DFT results

crystal; space group; system; experiment; theory; result
Hf2N2Po; #194; -; -; DFT-PBEsol; "D_calc 11.84 g cm⁻³; density of states at the Fermi energy 0.18 per eV per atom"
SnGe2S6; #68; -; -; vdW-DF3-opt2; net spin moment 0.0 μB/atom
LiCrS2; P-3m1; -; volume 15.57 Å³/atom (diffraction); r2SCAN+rVV10; cell volume per atom 15 Å^3/atom
SnS, doped with 10^16 cm⁻³ Na, grown at 500 °C with anion share 0; -; -; -; VASP (PBEsol); "log₁₀ of the free-hole density nh in cm⁻³ 16.79; log₁₀(solubility/cm⁻³) 20.13; dopant supersaturation -0.783 eV"
rock-salt BaS; #225; gap: HSE06, wavelength: 589, thickness: 500; refractive index 2.16 (at 590 nm); an independent-particle absorption spectrum (r2SCAN, shifted to HSE06's gap); "calculated absorption onset relative to the band gap 0.14 eV; difference in optical absorption threshold between polarizations 0.00 eV; α at λ = 589 nm 0.00 per μm; theoretical maximum solar cell efficiency for a film 500 nm thick 2.2 %; refractive index n (λ = 589 nm) 2.18; birefringence at 589 nm 0.000"
MgPtP; #62; -; -; DFT-PBEsol; net spin moment 0.0 μB/atom
Li2CdSnSe4; Pmn21; -; -; r2SCAN+rVV10; ΔHf -0.9 eV atom⁻¹
K2BaO2; #164; -; -; r2SCAN+rVV10; "D_calc 3.96 g cm⁻³; energy relative to competing phases 40 meV per atom; cohesive energy of the solid 3.77 eV atom⁻¹"
SnTe; #62; -; "SnTe (Fm-3m): cohesive energy 568 kJ/mol (heats of formation); SnTe (cubic, Fm-3m): density 6.445 g/cm³ (298 K)"; r2SCAN+rVV10; "D_calc 6.35 g cm⁻³; cohesive energy of the solid 3.26 eV atom⁻¹"
Ba5Nb2O10; #1; -; -; DFT-r2SCAN; net spin moment 0.0 μB/atom
Li2RaBaH6; #194; -; -; DFT-r2SCAN; "D_calc 4.75 g cm⁻³; energy relative to competing phases 12 meV per atom; cohesive energy of the solid 2.65 eV atom⁻¹"
In2ZrBr6; #128; -; -; vdW-DF-cx; net spin moment 0.0 μB/atom